DFT results

hybrid DFT (HSE06) run on columbite-type tin(IV) oxide, (010) surface, 11.7 Å film finished: theoretical band-gap energy = 2.4 eV; vs measured: SnO2 (Pbcn): band gap = 3.74 eV (film, optical transmission)
DFT (r2SCAN) run on hexagonal gallium vanadium carbide (GaVC2) (P6_3mc) finished: theoretical band-gap energy = 0.5 eV